Compound	Symmetry	Case	experimental value	Functional	Volume [Å³ per atom]
tetragonal C₅N₄Cl₈	P4̄	-	-	r²SCAN+rVV10	22
orthorhombic ZrSrO₃	Imma	-	ZrSrO3 (Pnma): volume 13.79 Å³/atom (diffraction)	r2SCAN	14
tetragonal PtRhEr₂H	P4/mmm	-	-	r2SCAN	16
trigonal VSe₂	P3̄m1	-	-	PBE	23
monoclinic TeBr	C2/m	-	-	optB86b-vdW	33
Hf3Ta5Rh10Al2	P4/mmm	-	-	PBE	16
NaVP2S6	Fdd2	-	-	r2SCAN	24
hexagonal MgTeO₃	P6₃22	-	-	r²SCAN+rVV10	15
hexagonal Co₃HfSi₂	P6/mmm	NSP calculation	-	r2SCAN	12
trigonal Pt₂Th₃Cl₂	P3̄m1	-	-	r²SCAN+rVV10	28
tetragonal In₂Se₃	I4₁/amd	-	In2Se3 (R-3m): volume 27.85 Å³/atom (diffraction)	r²SCAN+rVV10	27
KBe2AsSe	I4mm	-	-	rev-vdW-DF2	20
ZrRuSi	P-62m	-	volume 15.78 Å³/atom (diffraction)	PBE	16
triclinic CrCuF₈	P1̄	-	-	r²SCAN+U	13
hexagonal Hf₂BaRaO₆	P6₃/mmc	-	-	HSE06	16
tetragonal ThPtO	I4₁/amd	-	-	r2SCAN	19
TlZrSe2	P63/mmc	-	-	r2SCAN	26
hexagonal MoSi₂N₄	P6₃/mmc	-	-	r²SCAN+rVV10	10
tetragonal CuAgI₂	P4̄m2	-	-	r²SCAN+rVV10	30
hexagonal GaNiTi	P6₃/mmc	-	GaNiTi (P-62m): volume 14.08 Å³/atom (diffraction)	PBE	14
tetragonal BeGeN₂	P4̄m2	-	-	HSE06	9
tetragonal Cu₂BaRbTe₄	P4mm	-	-	r2SCAN	31
4H-CdI₂	P6₃mc	-	CdI2 (P3m1): volume 35.47 Å³/atom (diffraction)	HSE06+D3	34
rhombohedral CuCaSr	R3̄m	-	-	r2SCAN	36